{"formula": "Ca4PTe2Cl", "sg": "#139", "xc": "DFT-PBEsol", "bulk modulus [GPa]": 39}
{"formula": "Ba3Ca3Bi2SbH3", "sg": "#155", "case": "at 4 GPa", "xc": "HSE03", "calculated band gap [eV]": 0.86}
{"formula": "SrRuTeO6", "sg": "P312", "case": "at 10 GPa", "xc": "DFT (r2SCAN)", "largest spin moment on one atom [μB]": 1.275}
{"formula": "TaMoCN", "sg": "#31", "xc": "MACE-MPA-0 (machine-learned potential)", "lowest optical phonon at the zone centre (negative if imaginary) [cm⁻¹]": 93.19}
{"formula": "CaLa2SiN", "sg": "#123", "xc": "PET-MAD-S 1.6 (machine-learned potential)", "elastic constant C44 [GPa]": 49.11, "Poisson's ratio (Hill average)": 0.239, "longitudinal speed of sound in a polycrystal [km/s]": 5.193, "transverse speed of sound in a polycrystal [km/s]": 3.042, "elastic Debye temperature [K]": 348.0}
{"formula": "La3MnSb", "sg": "#99", "xc": "DFT-PBEsol", "volume [Å³/atom]": 27.3}
{"formula": "AuAlS2", "sg": "#15", "xc": "DFT-PBEsol", "remark": "doubtful", "mean electronic relative permittivity": 9.161, "long-wavelength refractive index (mean over directions)": 3.027}
{"formula": "tetragonal KNbO3", "measured": "volume = 12.98 Å³/atom (diffraction)", "xc": "DFT (LDA)", "volume [Å³/atom]": 12.4}
{"formula": "Nb2ZrTiS4Se4", "sg": "#12", "xc": "r2SCAN+D3(BJ)", "volume [Å³/atom]": 21.4}
{"formula": "Zr6ZnSn", "sg": "#200", "xc": "DFT-PBEsol", "remark": "without LO-TO splitting", "highest zone-center phonon frequency [cm-1]": 245}
{"formula": "L10 TiAl", "case": "-1% [001] uniaxial strain", "xc": "PET-MAD-S 1.6 (machine-learned potential)", "lowest optical phonon at the zone centre (negative if imaginary) [cm⁻¹]": 295.3}
{"formula": "BaCd3Se4", "sg": "P63/mmc", "xc": "hybrid DFT (HSE06)", "density [g/cm³]": 6.381, "mean distance to the nearest neighbour [Å]": 2.910, "lattice constant a [Å]": 4.171, "lattice constant c [Å]": 27.30, "mean distance from the Cd site to its 6 nearest neighbours [Å]": 2.877}
{"formula": "CdZnSSe", "sg": "P3m1", "case": "-2.4% biaxial strain in the (0001) plane, other dimensions held", "xc": "DFT (r2SCAN)", "lowest optical phonon at the zone centre (negative if imaginary) [cm⁻¹]": 23.41}
{"formula": "HfNi2Si2", "sg": "I4/mmm", "case": "at 15 GPa", "xc": "DFT (r2SCAN)", "change in volume [%]": -6.625}
{"formula": "L10 MnPd", "sg": "#123", "case": "+0.5% biaxial strain parallel to (001)", "xc": "DFT (r2SCAN)", "strain normal to the (001) plane [%]": -0.675}
{"formula": "CrB-type MoB", "case": "ε_biax = +3.6% in the (100) plane, all other strains zero", "xc": "DFT (r2SCAN)", "mean distance to the nearest neighbour [Å]": 2.131, "shortest distance from Mo to its first shell of neighbours [Å]": 2.361, "longest distance from Mo to its first shell of neighbours [Å]": 2.626}